Computed values

According to PET-OMat-S (machine-learned potential), AgCuNi4Sn2 (Pm) (+3% shear strain between [001] and [010]) has a strain energy per atom of 1.508 meV per atom and a shear component of the stress tensor of 1.151 GPa.
At the LDA level, PdPtSi (P-62m) shows a N(E) within ~0.2 eV of E_F of 0.182 states/eV per atom.
According to r2SCAN, Si4TaTi3 (Pmmm) (+4.5% biaxial strain in the (001) plane, other dimensions held) has a N(E) within ~0.2 eV of E_F of 0.588 states/eV per atom, a strain energy per atom of 47.72 meV per atom and a mean in-plane normal stress in the tension-positive convention of 10.73 GPa.
At the LDA level, Hf2MoN4Zr (P-6m2) (P-6m2 order with 0% unlike pairs) shows a N(E) within ~0.4 eV of E_F of 0.401 states/eV per atom.
At the PBE level, BiTe (bismuth monotelluride) (Fm-3m) (remark: without LO-TO splitting) shows a top zone-centre optical mode of 90 1/cm. In experiments on BiTe (P-3m1), the highest zone-centre phonon is 128 cm⁻¹ (film, Raman at room temperature).
According to PBE, Mn3Ga (P21/m) (+1% biaxial strain in the (010) plane, other dimensions held) (remark: doubtful: the run may have ended in a false, metastable or unconverged electronic or spin state) has a magnetic moment per atom of 0.00 μ_B/atom. Experimentally, unstrained Mn3Ga (D0_22, I4/mmm) has a saturation moment per atom of 0.1 μB.
According to PBE, chalcopyrite CuGaSe2 (I-42d) has a volume of 22.8 A^3/atom. Experimentally, it has a volume of 21.76 Å³/atom (293 K, diffraction).
At the rVV10 level, ordered SnS0.5Se0.5 (Pmn2_1) shows a computed minimum direct band gap of 0.967 eV.